First-principles data

We ran PBE0 on rhombohedral tetraaluminium tricarbide (R3̄m, no. 166) ((0001) plane strained biaxially by +3%) and found that its theoretical energy band gap is 2.80 eV. When unstrained Al4C3 (R-3m) is measured, the band gap is 2.3 eV (single crystal, optical absorption).
We ran DFT (PBEsol) on AlBP₂ (P3m1, no. 156) ((0001) plane strained biaxially by +1%) and found that its hole effective mass (harmonic mean over directions) is 0.432 m_e, its strain-induced change in total energy is 2.233 meV/atom and its average in-plane normal stress (+ tensile, − compressive) is 2.275 GPa.
We ran DFT (PBE) on InGa₂As₃ (P3m1, no. 156) (remark: doubtful) and found that its GH is 30.28 GPa, its VRH Young's modulus is 76.80 GPa, its stiffness matrix element C11 is 96.38 GPa, its stiffness matrix element C12 is 39.12 GPa, its stiffness matrix element C13 is 27.24 GPa and its stiffness matrix element C33 is 116.7 GPa.
When Mo₃Mn₃IrAu (Pm, no. 6) is calculated with DFT (LDA), the theoretical energy band gap is 0.00 eV.